Formula	Symmetry	Case	Method	Volume [Å³/atom]	measured
tetragonal Ta2Pb	I4/mmm	-3.6% equibiaxial strain in (110)	r2SCAN	18.8	-
orthorhombic ordered Sr0.5Ca0.5Ir2Ge2	Cmmm	-	PBEsol	18.1	-
AlGa2NO7	Cm	-	SevenNet-0 (machine-learned potential)	11.5	-
NaCl-type strontium sulphide	-	[111] axis strained uniaxially by -0.8%	PET-OMAD-S (machine-learned potential)	26.5	unstrained SrS (Fm-3m): volume 27.14 Å³/atom (diffraction)